C8H12ClCu (P-1): theory against experiment

### Volume
| source | value | notes |
|---|---|---|
| r²SCAN+rVV10 | 9.23 Å³/atom | calculated |
| experiment | 9.85 Å³/atom | 173 K, diffraction |